MoCo2NiAl2 intermetallic (I4mm); HSE06 (remark: doubtful: it relaxed to a cell whose proportions differ from the given one's by over 8%); volume 12.5 Å³/atom
magnesium mercury sulfide (MgHg3S4) (I-42m); WC; volume 24.8 Å³/atom
In6AlAs6Sb (R3m); HSE06; volume 28.5 Å³/atom
ruthenium selenide (RuSe2) (Pnnm); PBEsol; volume 17.9 Å³/atom; vs measured: RuSe2 (Pa-3): volume = 17.41 Å³/atom (diffraction)
La3FeBi intermetallic (R3m); HSE06; volume 29.2 Å³/atom
alpha-ZrNBr; LDA; volume 20.5 Å³/atom; vs measured: volume = 21.37 Å³/atom (diffraction)
W3MoC4 (Cmm2); PBEsol; volume 10.3 Å³/atom
tin germanide (SnGe13) (I-4m2); PET-OMat-S (machine-learned potential); volume 24.8 Å³/atom
IrSn2 (I4/mcm); PBEsol; volume 19.6 Å³/atom; vs measured: IrSn2 (Fm-3m): volume = 21.22 Å³/atom (diffraction)
Si3GeN4 (Pm); r²SCAN+D3(BJ); volume 12.8 Å³/atom
Cd2Hg3S3Se2 (Imm2), +2.4% biaxial strain in the (001) plane; r²SCAN+D3(BJ); volume 26.9 Å³/atom
tiemannite (HgSe), -1.5% uniaxial strain along [111]; r2SCAN; volume 29.4 Å³/atom; vs measured: unstrained HgSe (F-43m): volume = 28.07 Å³/atom (diffraction)